Computed values

1. ordered Hf₀.₂₅Zr₀.₂₅Ti₀.₅N in Cmmm, #65, under biaxial strain of +1.5% in the (001) plane: r2SCAN cell length a 6.353 Å, unit cell dimension b 8.960 Å, unit cell dimension c 3.098 Å, density ρ 7.937 g cm⁻³, mean nearest-neighbor separation 2.211 Å, min. Zr–1NN distance 2.247 Å
2. LuCu4Al8 in I4/mmm, -0.5% biaxial strain in the (001) plane: r2SCAN cell length a 8.667 Å, unit cell dimension c 5.072 Å, density ρ 5.623 g cm⁻³, mean nearest-neighbor separation 2.599 Å, min. Al–1NN distance 2.526 Å, longest Al bond length in the first coordination shell 3.162 Å
3. ZrHf2S4Se2 in P3m1, -1% biaxial strain in the (0001) plane: PBE+D3(BJ) cell length a 3.615 Å, unit cell dimension c 17.62 Å, density ρ 6.118 g cm⁻³, mean nearest-neighbor separation 2.566 Å, min. Hf–1NN distance 2.529 Å, longest Hf bond length in the first coordination shell 2.663 Å
4. Ga₅Mn₆Si₂ in P6̄2m, #189: PBE cell length a 6.426 Å, unit cell dimension c 5.546 Å
5. BiRuFe2O6 in R3: PBE cell length a 5.366 Å, unit cell dimension c 14.25 Å, density ρ 7.259 g cm⁻³, mean nearest-neighbor separation 2.000 Å
6. Sr2CaCr2O7 in Cmcm: PBE+U cell length a 20.22 Å, unit cell dimension b 5.453 Å, unit cell dimension c 5.400 Å
7. AgLi₂Cl₃ in Immm, #71, under biaxial strain of +2.4% in the (100) plane: PBEsol cell length a 3.591 Å, unit cell dimension b 5.363 Å, unit cell dimension c 11.46 Å, density ρ 3.434 g cm⁻³, mean nearest-neighbor separation 2.559 Å, min. Li–1NN distance 2.513 Å
8. W₂O₃Se₃ in Cmm2, #35: PBE+D3(BJ) cell length a 7.073 Å, unit cell dimension b 9.462 Å, unit cell dimension c 6.074 Å, density ρ 5.331 g cm⁻³, mean nearest-neighbor separation 2.036 Å, longest O bond length in the first coordination shell 1.903 Å
9. CeScSi-type TiGdGe, under biaxial strain of -3% in the (001) plane: PBEsol cell length a 3.882 Å, unit cell dimension c 15.81 Å, density ρ 7.742 g cm⁻³, mean nearest-neighbor separation 2.767 Å, min. Gd–1NN distance 2.901 Å, longest Gd bond length in the first coordination shell 3.566 Å; vs experiment: unstrained TiGdGe (I4/mmm): a = 4.06, c = 15.412 Å (diffraction)
10. half-Heusler SnPdHf: LDA cell length a 6.239 Å, density ρ 11.04 g cm⁻³, mean nearest-neighbor separation 2.701 Å; vs experiment: a = 6.299 Å (diffraction)
11. Ni3Ag3Sn2 in Amm2, -3% biaxial strain in the (001) plane: PBEsol cell length a 4.307 Å, unit cell dimension b 5.452 Å, unit cell dimension c 10.34 Å, density ρ 10.08 g cm⁻³, mean nearest-neighbor separation 2.647 Å, min. Ni–1NN distance 2.590 Å
12. GaAuScY in P4̄3m, #215, 3 GPa: PBEsol cell length a 6.825 Å, density ρ 8.368 g cm⁻³, mean nearest-neighbor separation 2.918 Å, min. Y–1NN distance 2.906 Å, longest Y bond length in the first coordination shell 3.005 Å, change in cell volume -3.037 %
13. ordered Zr₀.₅Ti₀.₅TaSi₂ in Pmmm, #47, 6 GPa: PBEsol cell length a 3.585 Å, unit cell dimension b 4.484 Å, unit cell dimension c 7.487 Å, density ρ 8.461 g cm⁻³, mean nearest-neighbor separation 2.570 Å, min. Ta–1NN distance 2.571 Å
14. GaB₅N₅P in P3m1, #156: r²SCAN+rVV10 cell length a 2.606 Å, unit cell dimension c 18.89 Å, density ρ 3.360 g cm⁻³, mean nearest-neighbor separation 1.625 Å
15. Hf2Nb3N5 in R-3m: r2SCAN cell length a 3.153 Å, unit cell dimension c 38.64 Å, density ρ 10.57 g cm⁻³, mean nearest-neighbor separation 2.219 Å, min. Nb–1NN distance 2.215 Å, longest Nb bond length in the first coordination shell 2.261 Å
16. ordered PbS₀.₂₅Se₀.₅Te₀.₂₅ in Pmm2, #25, under biaxial strain of -4.5% in the (001) plane: rev-vdW-DF2 cell length a 4.198 Å, unit cell dimension b 13.43 Å, unit cell dimension c 4.228 Å, density ρ 7.988 g cm⁻³, mean nearest-neighbor separation 2.913 Å, min. Pb–1NN distance 2.775 Å